DFT results

| Crystal | Space group | System | Theory | Remark | Result | measured |
|---|---|---|---|---|---|---|
| Rb6TeSe5 | P31m | - | DFT-r2SCAN | - | median ħω of optical transitions 6.236 eV | - |
| Al2Te3 | I4_1md, #109 | - | DFT-PBEsol | - | formation energy per atom -0.36 eV atom⁻¹ | Al2Te3 (phase not stated): formation enthalpy -78 kcal/mol (298 K, combustion microbomb calorimetry) |
| Lu2TaNbO8 | C2, #5 | 1:1 superlattice | DFT-HSE06 | - | average distance d_avg from Ta to the 4 nearest atoms 1.897 Å; average distance d_avg from Nb to the 4 nearest atoms 1.882 Å | - |
| Ti4Fe2IrRh | P4/mmm, #123 | 1:1 superlattice | DFT-PBEsol | - | average DOS within approximately ±0.4 eV of the Fermi level 0.812 states/eV per atom; spin polarization ratio near the Fermi energy 32.11 %; highest spin moment of any atom 1.105 Bohr magnetons; MAE (positive for easy axis) -0.004 meV atom⁻¹; magnetocrystalline anisotropy constant K (K > 0 for an easy axis) -0.043 MJ/m³; mL (most magnetic element) 0.008 Bohr magnetons | - |
| ordered Sn0.5Ge0.5Se2 | I-4, #82 | 3:3 superlattice | DD-PBE0 | - | photon energy at which the absorption coefficient reaches 10 μm⁻¹ 2.712 eV; spectral reflectance at 589 nm 23.91 %; 589 nm refractive index 2.914; extinction coefficient k at 589 nm 0.000; 193 nm refractive index 1.857; extinction coefficient k at 193 nm 1.689 | - |
| Hf3Zr3FeSe2 | P31m, #157 | 2:2 superlattice | r2SCAN+rVV10 | - | atomic volume 18.8 Å³/atom | - |
| Ti2TaVN2 | P4mm, #99 | - | PET-OMat-S (machine-learned potential) | - | formation energy per atom -1.15 eV atom⁻¹ | - |
| TiMoS2TeSe | P3m1, #156 | 2:2 superlattice | r2SCAN+rVV10 | - | average DOS within approximately ±0.4 eV of the Fermi level 0.358 states/eV per atom | - |
| MgLa2CoCd | P4/mmm | - | DFT-HSE06 | - | computed bandgap 0.00 eV | - |
| Ta4V2FeRu | P4/mmm, #123 | 1:1 superlattice | DFT-PBEsol | - | atomic volume 14.9 Å³/atom | - |
| InGa2P2Sb | Imm2 | - | PET-MAD-S 1.6 (machine-learned potential) | - | bulk modulus B0 62 GPa | - |
| Ti2ZnN | R-3m, #166 | - | DFT-r2SCAN | - | average DOS within approximately ±0.4 eV of the Fermi level 0.547 states/eV per atom | - |
| alpha-PbO2-type SnO2 | Pbcn, #60 | - | rigid-ion Morse (force field) | - | atomic volume 11.8 Å³/atom | SnO2 (P42/mnm): volume 11.91 Å³/atom (diffraction) |
| cubic Laves phase NbCo2 | - | - | vdW-DF-cx | doubtful: it includes the strain energy of another functional's geometry | formation energy per atom -0.21 eV atom⁻¹ | formation enthalpy -13.7 kcal/mol, or -0.198 eV/atom (298 K) |
| PdAu | P-3m1, #164 | 3:3 superlattice | DFT-r2SCAN | - | crystal density 15.38 g/cm³; mean nearest-neighbour distance 2.725 Å; unit-cell edge length a 4.535 Å; c 5.517 Å; average distance d_avg from Au to the 8 nearest atoms 2.776 Å; average distance d_avg from Pd to the 8 nearest atoms 2.767 Å | - |
| Fe2GaGe | Fm-3m | - | MACE-MPA-0 (machine-learned potential) | - | formation energy per atom -0.01 eV atom⁻¹ | - |
| ordered In0.5Ga0.5Se | - | 2D sheet, bilayer, 0° twist, Se atop Ga | HSE06+D3(BJ) | doubtful | electron affinity (EA) 3.96 eV | - |
| GaAlSeS | - | 2D sheet, 2L, parallel orientation, Se eclipsing Se | PBEsol+D3(BJ) | doubtful | electron affinity (EA) 3.71 eV | - |
| Au3GaTe2Se2 | Fmm2, #42 | 1:1 superlattice | DFT-HSE06 | - | average DOS within approximately ±0.4 eV of the Fermi level 0.400 states/eV per atom | - |
| Co2PtPdCuSi | P-4m2 | 4 + 4 superlattice | MACE-MPA-0 (machine-learned potential) | - | atomic volume 14.6 Å³/atom | - |
| BaSrRuNbO6 | F-43m, #216 | 1:1 superlattice | DFT-r2SCAN | - | atomic volume 13.0 Å³/atom | - |
| Mg2LaSmCu4 | P-6m2, #187 | 1:1 superlattice | PBEsol+SOC | - | average DOS within approximately ±0.4 eV of the Fermi level 1.392 states/eV per atom; highest spin moment of any atom 5.378 Bohr magnetons; maximum magnitude of the site-projected orbital moment 2.031 Bohr magnetons | - |
| Ba2Sr2Pt2AuZn | P-6m2, #187 | 2:2 superlattice | r2SCAN+SOC | - | average DOS within approximately ±0.4 eV of the Fermi level 0.636 states/eV per atom | - |
| ordered Hf0.5Zr0.5B2 | P6/mmm, #191 | 2:2 superlattice | TM | - | average DOS within approximately ±0.4 eV of the Fermi level 0.096 states/eV per atom | - |
| Mn2Al4GaGe | P-3m1, #164 | 2:2 superlattice | PET-OMat-S (machine-learned potential) | - | bulk modulus B0 111 GPa | - |
| MnCoFe2 | P4/mmm, #123 | 3:3 superlattice | PBEsol+DMFT | - | largest persistent d-electron local moment in the paramagnet 2.248 Bohr magnetons; largest instantaneous d-shell magnetic moment 2.690 Bohr magnetons | - |
| OsRuAl4 | Pmc21 | 1 + 1 superlattice | PET-MAD-S 1.6 (machine-learned potential) | - | formation energy per atom -0.63 eV atom⁻¹ | - |
| Cu2AlGaS4 | P222_1, #17 | 2:2 superlattice | DFT-HSE06 | - | crystal density 3.896 g/cm³; mean nearest-neighbour distance 2.284 Å; unit-cell edge length a 5.348 Å; unit-cell parameter b 10.49 Å; c 5.351 Å; average distance d_avg from Ga to the 4 nearest atoms 2.288 Å | - |
| Ti3Nb3Si2 | Pmm2, #25 | 1:1 superlattice | MS-PBEl | - | formation energy per atom -0.31 eV atom⁻¹ | - |
| WNi2 | Cmcm | - | WC | doubtful: it includes the strain energy of another functional's geometry | formation energy per atom -0.08 eV atom⁻¹ | - |
| Ce2O3 | P-3m1 | - | DFT-r2SCAN | - | average DOS within approximately ±0.4 eV of the Fermi level 1.123 states/eV per atom; spin polarization ratio near the Fermi energy 97.80 %; highest spin moment of any atom 0.946 Bohr magnetons | - |
| SrSb2 | P21/m | - | PET-OMat-S (machine-learned potential) | - | atomic volume 32.5 Å³/atom | - |